Computed values

At the r²SCAN+rVV10 level, indium gallium arsenide (In4GaAs5) [Imm2] shows a modulus of elasticity in shear of 31 GPa and an E-modulus of 81 GPa. According to r²SCAN, barium titanium oxide (Ba3Ti2O7) [I4/mmm] (no spin) has a mean atomic volume of 14.3 Å^3/atom. At the HSE06 level, bixbyite La2O3 (remark: without LO-TO splitting) shows a highest Γ-point phonon frequency of 520 cm^-1. In experiments on La2O3 (P-3m1), the highest zone-centre phonon is 408 cm⁻¹ (single crystal, Raman spectroscopy). According to r²SCAN, NiGeSb2 [P2_1/c] has a total magnetic moment per atom of 0.00 μ_B/atom. According to DD-r²SCANH, layered LiCoO2 [R-3m] has an Eg^dir − Eg (DD-r2SCANH) of 0.08 eV. At the r²SCAN+U level, copper magnesium oxide (CuMg4O5) [C2/m] shows a modulus of elasticity in shear of 112 GPa and an E-modulus of 271 GPa. At the the study of adsorption in HSE06+D4 (starting from r²SCAN+rVV10's structures) level, a (101)-oriented surface of magnesium hafnium titanium nitride (Mg2HfTiN4) [C2] shows an energy of adsorption of CO from the D4-corrected HSE06 hybrid functional of -1.01 eV. At the r²SCAN+D4 level, SbSI [P-3m1] shows a formation enthalpy of -0.28 eV/atom. As measured, SbSI (phase not stated) has a formation enthalpy of -25.4 kcal/mol (vapour pressure measurement). According to r²SCAN, GeSi7C8 [F-43m] has a total magnetic moment per atom of 0.00 μ_B/atom. According to rev-vdW-DF2, potassium gallium oxide (KGaO2) [I-42d] has a total magnetic moment per atom of 0.00 μ_B/atom. At the r²SCAN level, interstitial H in Li3Ca3Nd3Mg17Zn3 [R3m] (remark: 4f moments left out) shows a change in total cell magnetisation on addition of one hydrogen atom of -0.39 μB. At the r²SCAN level, ScNi14Si [P4/mmm] shows a density of 8.47 g/cm³, a decomposition energy (negative if stable) of 72 meV per atom, a cohesive energy of 4.76 eV/atom and a Fermi-level density of states of 1.17 per eV per atom.